Computed values

* rock salt LaSb (Fm-3m, cubic), (001) in-plane biaxial strain of +0.5%: r2SCAN (remark: without LO-TO splitting) top zone-centre optical mode 119 cm^-1
* MoW4 (R-3m, rhombohedral), (0001) in-plane biaxial strain of +1%: PET-OMAD-S (machine-learned potential) (remark: without LO-TO splitting) top zone-centre optical mode 231 cm^-1
* trigonal Te (P3121), +1% biaxial strain in the (0001) plane, other dimensions held: PBE (remark: without LO-TO splitting) top zone-centre optical mode 131 cm^-1; vs experimental value: unstrained Te (P3221): highest zone-centre phonon 142 cm⁻¹ (Raman)
* Cu3Ir (Fm-3m, cubic): PET-OMat-S (machine-learned potential) (remark: without LO-TO splitting) top zone-centre optical mode 213 cm^-1